According to r2SCAN0, Ba6BiB3S12 (P2_1/c, No. 14) has a lattice constant a of 12.973 Å, a lattice constant b of 21.188 Å, a lattice constant c of 8.479 Å and a cell angle β of 101.86 degrees.
According to revPBE+D3, YAg2 (I4/mmm, No. 139) has a lattice constant a of 3.656 Å and a lattice constant c of 9.142 Å. In experiments on it, a = 3.701, c = 9.201 Å (MoSi2 type).
At the HSE06+D3 level, CsSnI3 (cesium tin iodide) (Pnma, No. 62) (remark: it relaxed far from the starting structure) shows a lattice constant a of 8.705 Å, a lattice constant b of 12.214 Å and a lattice constant c of 8.324 Å. Measurements on it find a = 10.35, b = 4.763, c = 17.684 Å (300 K, X-ray diffraction, on the paper's own axes).
At the revPBE level, La3LuSe6 (Pnnm, No. 58) shows a lattice constant a of 14.898 Å, a lattice constant b of 17.937 Å and a lattice constant c of 4.222 Å. As measured, La3LuSe6 (Pnnm) has a = 14.62, b = 17.574, c = 4.154 Å (193 K, diffraction, on the paper's own axes).
At the r2SCAN+D3 level, cubic perovskite potassium nickel trifluoride (remark: in its own antiferromagnetic order) shows a net moment of 0.0 μB per atom.
According to DFT-HSE06, perovskite potassium magnesium fluoride (Pm-3m, No. 221) has an isotropic shear modulus of 47.6 GPa, an isotropic Young's modulus of 117 GPa, an isotropic Poisson's ratio of 0.233, an elastic constant C11 of 135 GPa, an elastic constant C12 of 42.1 GPa and an elastic constant C13 of 42.1 GPa. As measured, it has a shear modulus of 48.8 GPa, a Poisson's ratio of 0.234 (perovskite, single crystal, 298 K, Hill average of single-crystal constants, ultrasonic pulse), a C11 of 138.5 GPa (298 K, ultrasonic pulse superposition) and a C12 of 44.1 GPa (298 K, ultrasonic pulse superposition).
According to r2SCAN0, Ca12Al14O33 (C12A7) (I-4, No. 82) (r²SCAN-relaxed geometry) has a computed band gap of 4.0 eV. Experimentally, Ca12Al14O33 (I-43d) has a band gap of 7.0 eV (stoichiometric insulating C12A7, approximate).
According to r2SCAN+U, NiCO3 (R-3c) has an energy of formation of -1.5 eV per atom. Experiment gives NiCO3 (R-3c) a formation enthalpy of -162.5 kcal/mol (298 K).
At the r2SCAN+D3 level, alpha-MoO3 (Pnma) (remark: D3 may have made this false) shows a volume of 13 Å³ per atom. As measured, MoO3 (Pnma) has a volume of 12.69 Å³/atom (diffraction).
At the vdW-DF-cx level, RhGa3 (P4_2/mnm, No. 136) shows a volume of 17 Å³ per atom. When RhGa3 (Cmc21) is measured, the volume is 15.56 Å³/atom (diffraction).
According to r2SCAN+rVV10, marcasite-type FeSe2 (Pnnm) has a longitudinal speed of sound of 6.09 km/s, a transverse speed of sound of 3.79 km/s and a Debye temperature of 489 K. When it is measured, the Debye temperature is 366 K (calorimetric, low-temperature limit).
According to optB86b-vdW, gamma-copper(I) bromide (F-43m, No. 216) (remark: without LO-TO splitting) has a top optical phonon of 132 cm⁻¹. In the lab, it shows a highest zone-centre phonon of 138 cm⁻¹ (single crystal, 80 K, Raman).
At the DFT-PBEsol level, Ag2CrO4 (silver chromate) (Pnma, No. 62) shows an energy of formation of -1.1 eV per atom. When Ag2CrO4 (Pnma) is measured, the formation enthalpy is -731.5 kJ/mol (298 K, Barin's thermochemical tables).
According to vdW-DF3-opt2, δ′-LiAl3 has a bulk modulus of 64 GPa.
According to r2SCAN0, LaNiC2 (lanthanum nickel carbide) (Amm2, No. 38) has a volume of 14 Å³ per atom.
At the DFT-HSE06 level, olivine-type Cd2GeO4 (Pnma) shows an energy of formation of -1.4 eV per atom.